LiMgPt2 in I4/mmm by r2SCAN meta-GGA => B0 126 GPa
Rb2Cu5S6 (rubidium copper sulfide) in P-4m2 by r2SCAN meta-GGA => net spin moment 0.00 μB per atom
intermetallic La3In in P6_3/mmc by r2SCAN meta-GGA => cell volume per atom 33.0 Å3/atom; vs experiment: La3In (Pm-3m): volume = 32.88 Å³/atom (diffraction)
Na2CeO3 in C2/m by r2SCAN meta-GGA => net spin moment 0.00 μB per atom
ReO(CN) in P31m by r2SCAN meta-GGA => formation enthalpy -0.28 eV atom⁻¹
NaHoF4 (sodium holmium fluoride) in P4/nbm by r2SCAN+rVV10 => B0 75 GPa
GdRe4Si2 (gadolinium rhenium silicide) in P4_2/mnm by r2SCAN meta-GGA => formation enthalpy -0.49 eV atom⁻¹
intermetallic Ru2FeSn in Fm-3m by DFT (PBE) => cell volume per atom 15.1 Å3/atom; vs experiment: volume = 14.91 Å³/atom (diffraction)
Cs2GdAlTe4 (cesium gadolinium aluminum telluride) in I-42m by r2SCAN+rVV10 => formation enthalpy -1.22 eV atom⁻¹
C3N3Cl3 in C2/c by diffusion Monte Carlo on cohesion (with LDA's fixed nodes, against r2SCAN+rVV10) => DMC correction to the cohesive energy -0.20 eV atom⁻¹
intermetallic Co3Ni2Pt in P-62m by r2SCAN meta-GGA => calculated energy band gap 0.00 eV
FrFeSn2O6 in Cm by r2SCAN+U => net spin moment 0.00 μB per atom